Computed values

Q: What does LDA give for MnYbSb2 (P4/nmm, tetragonal)?
A: The maximum site-projected spin moment is 2.854 μB.
In the lab, MnYbSb2 (orthorhombic Pnma) shows an ordered moment of 3.17 μB (single crystal, for Mn, single-crystal neutron diffraction).

Q: What does r²SCAN+rVV10 give for MnBaF4 (Cmc21, orthorhombic) (remark: not the ground state)?
A: The maximum site-projected spin moment is 4.395 μB.
In experiments on MnBaF4 (Cmc21), the ordered moment is 4.8 μB (for Mn, neutron diffraction).

Task: estimate the HSE03 result for the (11-20) surface of NaCrSe2 (R3m) (9.3 Å film).
Answer: maximum site-projected spin moment 3.249 μB

Task: estimate the PBEsol+SOC result for the (100) surface of PuOF (P4/nmm) (7.8 Å film).
Answer: maximum site-projected spin moment 4.688 μB and largest orbital moment magnitude on any atom 2.684 μB

Task: estimate the HSE06 result for the (0001) surface of EuCd2Sb2 (P-3m1) (7.4 Å film).
Answer: maximum site-projected spin moment 6.993 μB

Q: What does PBEsol give for V2Mn2O7 (P-1, triclinic)?
A: The maximum site-projected spin moment is 3.871 μB.
Measurements on V2Mn2O7 (alpha, triclinic, P-1) find an ordered moment of 5.19 μB (single crystal, for Mn, 4 K, single-crystal neutron diffraction refinement).

Q: What does HSE06 give for antimony at the copper position (SbCu) in delafossite CuYO2 (R-3m, rhombohedral) (1 out of 7) (remark: doubtful: the result may have an error that comes from the set-up or the analysis)?
A: The maximum site-projected spin moment is 0.315 μB.

Task: estimate the HSE06 result for the NpBr3(0001) surface (P63/m, hexagonal) (6.5 Å slab).
Answer: maximum site-projected spin moment 3.855 μB

Task: estimate the r2SCAN result for the neutral antimony vacancy (VSb) (site 3 of 3) in AlGa6As4Sb3 (Cm, monoclinic) (cell size N_atoms = 42).
Answer: maximum site-projected spin moment 0.108 μB

Q: What does MGGAC give for the neutral tin vacancy (VSn) in SnGeSi6 (Pmm2, orthorhombic) (cell size N_atoms = 32)?
A: The maximum site-projected spin moment is 0.001 μB.

Task: estimate the HSE06+D3 result for a 2D sheet of VCl3 (P-31m, trigonal) (2-layer).
Answer: maximum site-projected spin moment 1.888 μB

Q: What does AM05 give for MoNiSr2O6 (Fm-3m, cubic)?
A: The maximum site-projected spin moment is 1.559 μB.
Experimentally, MoNiSr2O6 (I4/m) has an ordered moment of 1.88 μB (for Ni, at 20 K, by neutron diffraction, on a powder).

Q: What does HSE06 give for the Fe3Y2Si(10-10) surface (P63/mmc, hexagonal) (4.4 Å slab) (remark: doubtful: the result may have an error that comes from the set-up or the analysis)?
A: The maximum site-projected spin moment is 2.782 μB.

Q: What does r2SCAN give for a film, in (101) orientation, of AgPt4 (roughly 10 Å in thickness, a {531} face of the cubic parent, outermost platinum substituted with rhodium) (remark: doubtful)?
A: The maximum site-projected spin moment is 1.157 μB.

Task: estimate the PBEsol result for VInBaF6 (P3m1, trigonal).
Answer: maximum site-projected spin moment 1.586 μB

Task: estimate the HSE12 result for the NiCo4Fe(11-20) surface (P3m1, trigonal) (4.9 Å slab) (remark: doubtful: the run may have ended in a false, metastable or unconverged electronic or spin state).
Answer: maximum site-projected spin moment 3.364 μB

Q: What does AM05 give for RuLaCa2O6 (Pc, monoclinic) (remark: not the ground state)?
A: The maximum site-projected spin moment is 1.934 μB.

Task: estimate the PBEsol+SOC result for AgTbTe2 (P-421m, tetragonal) (remark: not the ground state).
Answer: maximum site-projected spin moment 5.644 μB and largest orbital moment magnitude on any atom 1.838 μB

Task: estimate the HSE06 result for the (010) surface of CaMnF6 (C2/m) (11.4 Å film) (remark: doubtful: the result may have an error that comes from the set-up or the analysis).
Answer: maximum site-projected spin moment 2.627 μB

Task: estimate the vdW-DF2 result for the cotunnite-type MnF2(001) surface (Pnma, orthorhombic) (6.9 Å slab) (remark: not the ground state).
Answer: maximum site-projected spin moment 4.556 μB

Task: estimate the SCAN+rVV10 result for GaInMo2O8 (C2, monoclinic).
Answer: maximum site-projected spin moment 0.862 μB

Q: What does HSE06 give for the Cr2Mg2O7(110) surface (C2/m, monoclinic) (9.9 Å slab)?
A: The maximum site-projected spin moment is 1.908 μB.

Task: estimate the GAM result for Al15Ru8Sb (C2, monoclinic) (remark: doubtful).
Answer: maximum site-projected spin moment 0.081 μB

Q: What does sX-LDA give for Ti4Ba3O9 (R-3m, rhombohedral)?
A: The maximum site-projected spin moment is 0.927 μB.

Q: What does AM05 give for Re replacing Sn in α-PbO2-type SnO2 (Pbcn, orthorhombic) (1 of 8 replaced) (remark: doubtful: differences from other cells or methods may come from unequal k-meshes, smearings or other settings)?
A: The maximum site-projected spin moment is 2.269 μB.

Task: estimate the r2SCAN result for NaSrVF6 (P312).
Answer: maximum site-projected spin moment 1.650 μB

Q: What does PBEsol give for ReKClF5 (I4mm, tetragonal)?
A: The maximum site-projected spin moment is 1.476 μB.

Task: estimate the PBEsol result for SnNi2O4 (Fd-3m, cubic).
Answer: maximum site-projected spin moment 1.518 μB, Hill-averaged Poisson ratio 0.382, polycrystalline longitudinal elastic wave velocity v_l 6.186 km s⁻¹, shear sound speed (polycrystalline) 2.701 km s⁻¹ and Debye temperature from elastic constants 408.9 K

Task: estimate the PBEsol+U+SOC result for Pr2O2S (P-3m1, trigonal).
Answer: maximum site-projected spin moment 1.849 μB and largest orbital moment magnitude on any atom 2.127 μB

Task: estimate the HSE06+D3(BJ) result for TiCl3 (C2/c, monoclinic).
Answer: maximum site-projected spin moment 0.853 μB

Task: estimate the BLYP result for alpha-MoNiO4.
Answer: maximum site-projected spin moment 1.536 μB
Measurements on it find an ordered moment of 1.62 μB (for Ni, 1.5 K, neutron powder diffraction).

Q: What does r2SCAN give for Fe substituting for Rh in LiRhF6 (R-3) (1 in 4)?
A: The maximum site-projected spin moment is 2.482 μB.